First-principles data

vdW-DF-cx predicts that copper indium selenide (P3m1) (+2% biaxial strain parallel to (0001)) (remark: without LO-TO splitting) has a top optical phonon of 222 cm⁻¹. Experimentally, unstrained CuInSe2 (I-42d) has a highest zone-centre phonon of 212 cm⁻¹ (unpolarised far-infrared reflectivity).
r²SCAN gives ordered RuGe0.25Si0.75 (R3) (+2% biaxial strain parallel to (0001)) (remark: without LO-TO splitting) a top optical phonon of 416 cm⁻¹.
PET-MAD-S 1.6 (machine-learned potential) predicts that Ga3PAsSb (Imm2) (remark: without LO-TO splitting) has a top optical phonon of 334 cm⁻¹.
PET-OMAD-S+D3(BJ) (machine-learned potential) gives S (P3221) (+1.5% biaxial strain in the (0001) plane, other dimensions held) (remark: without LO-TO splitting) a top optical phonon of 490 cm⁻¹. Experimentally, unstrained S (orthorhombic (rhombic), Fddd) has a highest zone-centre phonon of 473 cm⁻¹ (polycrystal, 300 K, Raman-active Ag internal mode, Raman scattering).
GGA-PBEsol predicts that CsAuSe (Cmcm) (+2.25% biaxial (001) strain at constant perpendicular cell length) (remark: without LO-TO splitting) has a top optical phonon of 232 cm⁻¹.
PET-OMat-S (machine-learned potential) predicts that Fe2CoPt (P2/m) (remark: without LO-TO splitting) has a top optical phonon of 272 cm⁻¹.
GGA-PBEsol predicts that NiCoF2Cl2 (Cmmm) (remark: without LO-TO splitting) has a top optical phonon of 421 cm⁻¹.
PET-OMat-S (machine-learned potential) predicts that ZrTa2IrCo8 (Cm) (remark: without LO-TO splitting) has a top optical phonon of 266 cm⁻¹.
PET-MAD-S 1.6 (machine-learned potential) gives HfSi4C5 (I-4) (remark: without LO-TO splitting) a top optical phonon of 824 cm⁻¹.
SevenNet-0 (machine-learned potential) predicts that ordered Zr0.5Ti0.5SnO4 (I-4) (remark: without LO-TO splitting) has a top optical phonon of 695 cm⁻¹.
EAM (force field) gives Fe3Co3Ni2 (Pmmm) (remark: without LO-TO splitting) a top optical phonon of 307 cm⁻¹.
PET-OMat-S (machine-learned potential) gives Cr2Nb3N5 (P-6m2) (remark: without LO-TO splitting) a top optical phonon of 657 cm⁻¹.